Calculated properties

When lutetium incorporated on the scandium sublattice (Lu_{Sc}) in a sheet of scandium oxide bromide (1 in every 8 substituted) is calculated with r²SCAN, the ΔE_sub is -0.15 eV.
When indium incorporated on the aluminum sublattice (In_{Al}) (3-fold site) in hexagonal YAl3C3 in P63/mmc, no. 194 (1 in every 18 substituted) is calculated with MACE-MPA-0+D3(BJ) (machine-learned potential), the ΔE_sub is 2.97 eV.
We ran SevenNet-l3i5 (machine-learned potential) on sulfur incorporated on the oxygen sublattice (S_{O}) (next to 1 Ti) in orthorhombic Ba3ZrTi2O9 in Amm2, no. 38 (1 in every 18 substituted) and found that its ΔE_sub is 3.19 eV.
When Cd substituting for Si in reidite (ZrSiO4) in I41/a (1 in 8) is calculated with DD-RSH-CAM, the computed largest gap near EF is 4.745 eV, the computed ε(lowest unoccupied) − ε(highest occupied) is 0.000 eV, the M_tot per cell is 2 μB and the largest atomic spin magnetic moment is 0.335 μB. Experimentally, undoped ZrSiO4 (phase not stated) has a band gap of 6.5 eV (approximate).
When the (100) face of orthorhombic CsRb2MgBr5 in Immm, no. 71 (7.9-Å-thick slab) is calculated with HISS, the computed band gap Eg is 4.51 eV.
We ran DFT-LDA on a 2D slab of hexagonal Fe2Ga2S5 in P63/mmc, no. 194 (number of layers: 1) (remark: not the ground state; doubtful: it includes the strain energy of another functional's geometry) and found that its enthalpy of formation is -0.55 eV/atom.
We ran r²SCAN+rVV10 on monoclinic Y2Fe2CSi2 in C2/m, no. 12 and found that its density of states within about 0.4 eV of the Fermi energy is 0.437 states/eV per atom.
When Br substituting for S in Ag2HgGeSTe3 in Cm (1 in 4) is calculated with optPBE-vdW (remark: doubtful: it includes the strain energy of another functional's geometry), the ΔE_sub is -0.13 eV.
We ran HSE12s on trigonal MgZn2O3 in P-3m1, no. 164 and found that its computed lowest direct bandgap is 4.227 eV. As measured, MgZn2O3 (alloy, P63mc) has a band gap of 3.99 eV (film, optical transmission).
We ran N12 on the (11-20) face of rhombohedral ZnAlAsS in R3m, no. 160 (7.8-Å-thick slab) (remark: doubtful: it includes the strain energy of another functional's geometry) and found that its surface energy γ is 0.50 J/m2.
When Mg substituting for Cu (9-fold site) in KCu3Se2 in C2/m (1 in 18) is calculated with r²SCAN, the ΔE_sub is -0.74 eV.
We ran GGA-PBEsol on a neutral barium-on-yttrium antisite (Ba_{Y}) in hexagonal BaYZn2Ge2 in P63/mmc, no. 194 (relative to the pure elements, supercell of 36 atoms) and found that its E_f is 1.31 eV.
When a neutral gold-on-palladium antisite (Au_{Pd}) in cubic ScPdAuZn in F-43m, no. 216 (supercell of 32 atoms) is calculated with r²SCAN, the average outward relaxation of the first-neighbor shell around the defect is 0.025 Å and the largest displacement of a host atom is 0.030 Å.
When a neutral gallium-on-magnesium antisite (Ga_{Mg}) (13-fold site) in hexagonal Mg6CuGa2 in P-62m, no. 189 (relative to the pure elements, supercell of 27 atoms) is calculated with r²SCAN, the E_f is 0.40 eV.
We ran GGA-PBEsol on tetragonal MnCo4 in I4/m, no. 87 (remark: doubtful) and found that its atomic volume is 10.3 A^3/atom.
When Ca substituting for Mg in chalcopyrite MgSiAs2 in I-42d (1 in 16) is calculated with r²SCAN-L (remark: doubtful: it includes the strain energy of another functional's geometry), the ΔE_sub is -0.32 eV.